{"formula": "NiRuCo4", "sg": "P-6m2", "xc": "LDA", "calculated bandgap [eV]": 0.0}
{"formula": "TiHfYKO6", "sg": "F-43m", "xc": "HSE06", "calculated bandgap [eV]": 3.8}
{"formula": "cubic double perovskite lead cobalt tungstate", "xc": "PBEsol", "calculated bandgap [eV]": 0.0}
{"formula": "Zn2AgNaF6", "sg": "P4/mmm", "xc": "PBEsol", "calculated bandgap [eV]": 1.9}
{"formula": "C13H12N2O2", "sg": "P-1", "case": "external pressure of 3 GPa", "xc": "DSH", "calculated bandgap [eV]": 4.8}
{"formula": "CaSr2B6O12", "sg": "R-3", "case": "constrained to the Ba2CaB6O12 lattice", "xc": "r²SCANh", "calculated bandgap [eV]": 6.3}
{"formula": "ordered HfTiCdAl0.5Ga0.5", "sg": "Pmm2", "case": "constrained to the Hf2Ti2In2AlGa lattice", "xc": "PBEsol", "calculated bandgap [eV]": 0.0}
{"formula": "ordered LuAs0.125P0.375Sb0.5", "sg": "I4/mmm", "case": "constrained to the Sc8AsP3Sb4 lattice", "xc": "BEEF-vdW", "calculated bandgap [eV]": 0.0}
{"formula": "ordered YP0.25As0.25Sb0.5", "sg": "P2/m", "case": "constrained to the Sc4PAsSb2 lattice", "xc": "PBEsol", "calculated bandgap [eV]": 0.0}
{"formula": "Pb2SnCdTe4", "sg": "R3m", "case": "R3m order with 10% unlike pairs", "xc": "GW (G0W0@r²SCAN)", "calculated bandgap [eV]": 0.2}
{"formula": "Mn2TaS6", "sg": "C2/m", "case": "antiferromagnetic order between adjacent (010) planes", "xc": "rev-vdW-DF2", "calculated bandgap [eV]": 0.0}
{"formula": "Fe3Pt2Mn3", "sg": "R-3m", "case": "external pressure of 1.5 GPa", "xc": "HISS", "remark": "not the ground state", "calculated bandgap [eV]": 0.0}
{"formula": "W2Co3Ag3", "sg": "Amm2", "case": "+1.5% shear strain between [100] and [001]", "xc": "PBEsol", "calculated bandgap [eV]": 0.0}
{"formula": "CsCl-type InRh", "case": "under biaxial strain of +3% in the (001) plane", "xc": "HSE06", "calculated bandgap [eV]": 0.0}
{"formula": "SnGa4Ca5", "sg": "P4/mmm", "xc": "HSE06", "calculated bandgap [eV]": 0.0}
{"formula": "ScYCs2Se4", "sg": "P-3m1", "case": "under biaxial strain of +2.4% in the (11-20) plane", "xc": "HSE06", "calculated bandgap [eV]": 2.4}
{"formula": "Al9NiRu2Ti4", "sg": "P4mm", "case": "uniaxial strain ε = +1% along [001]", "xc": "rMS-RPBEl", "calculated bandgap [eV]": 0.0}
{"formula": "ordered TaW0.5Mo0.5Se4", "sg": "P-6m2", "xc": "vdW-DF3-opt1", "calculated bandgap [eV]": 0.0}
{"formula": "Al2AgS4", "sg": "P-42m", "xc": "r²SCAN+D3(BJ)-ATM", "calculated bandgap [eV]": 0.0}
{"formula": "TiGeO4", "sg": "I-4", "case": "-0.75% biaxial strain in the (001) plane", "xc": "DD-RSH-CAM", "calculated bandgap [eV]": 9.4}
{"formula": "LaRu2GeSi", "sg": "I4mm", "xc": "HSE06", "calculated bandgap [eV]": 0.0}
{"formula": "HfNaK2OF5", "sg": "I4mm", "xc": "DD-PBE0", "calculated bandgap [eV]": 9.1}
{"formula": "VTi2CN2", "sg": "I4mm", "case": "external pressure of 8 GPa", "xc": "HSE06", "calculated bandgap [eV]": 0.0}
{"formula": "hexagonal InNi3", "case": "external pressure of 8 GPa", "xc": "HSE12s", "calculated bandgap [eV]": 0.0, "measured": "InNi3 (P63/mmc) at ambient pressure: band gap 0 eV (a metal, no gap)"}